DFT results

In the lab, BaS2 (C2/c) shows a volume of 29.04 Å³/atom (diffraction). Within GGA-PBEsol, BaS$_{2}$ (barium disulfide) [Immm] is found to have a volume per atom of 29 Å³/atom.

C1 N1 P2 Ti4 [P$\bar{3}$m1] was studied in GGA-PBEsol, where its lowest zone-center optical phonon frequency (negative if imaginary) equals 163.2 cm⁻¹, its basal-plane resistivity due to electron-phonon scattering at room temperature equals 28.50 micro-ohm cm, its phonon resistivity ρ$_{ph}$ parallel to c at room temperature equals 31.07 micro-ohm cm, its electron-phonon coupling strength λ equals 0.370 and its conduction-electron mean free path at room temperature equals 5.452 nm.

Within AM05, MgZnS2 [R3m] is found to have a volume per atom of 21 Å³/atom.

Mg1 Pb4 S3 Se2 [I4mm] was studied in r2SCAN+rVV10, where its volume per atom equals 26 Å³/atom.

Within GGA-PBEsol, Cd1 Lu1 N1 O1 [Pmma] (remark: without LO-TO splitting) is found to have a highest phonon wavenumber at q = 0 (without LO–TO splitting) of 529 cm⁻¹.

Au1 Sb1 [P2$_{1}$/m] was studied in GGA-PBEsol, where its average distance from the Sb site to its 6 nearest neighbors equals 2.884 angstrom.

Pd2 Pt1 [P$\bar{3}$m1] (+3% biaxial strain in the (0001) plane) was studied in optB88-vdW, where its volume per atom equals 16 Å³/atom.

Within PET-OMat-S (machine-learned potential), Al2NP [R3m] (remark: without LO-TO splitting) is found to have a highest phonon wavenumber at q = 0 (without LO–TO splitting) of 691 cm⁻¹.

Within GGA-PBEsol, Cu2CdSnS2TeSe [P1] is found to have a volume per atom of 23 Å³/atom.

Ag1 S4 Sn2 Y1 [P2/m] (+2% uniaxial strain along [001]) was studied in DD-r2SCANH, where its theoretical band-gap energy equals 1.3 eV.

Within EAM (force field), Cu3 Ni4 Pd1 [R$\bar{3}$m] is found to have an elastic constant C$_{44}$ of 53.66 GPa, a maximum zone-centre phonon frequency ω$_{max}$ of the modelled cell of 299.0 cm⁻¹, a mixing enthalpy with respect to R$\bar{3}$m PdNi and R$\bar{3}$m CuNi of 3.439 meV atom⁻¹, a Poisson's ratio (Voigt–Reuss–Hill average) of 0.302, an aggregate compressional wave velocity V$_{P}$ of 4.842 km/s and a S-wave velocity of the polycrystalline material of 2.579 km/s.

Br1 I1 Na4 O1 [I4mm] was studied in GGA-PBEsol (remark: without LO-TO splitting), where its highest phonon wavenumber at q = 0 (without LO–TO splitting) equals 366 cm⁻¹.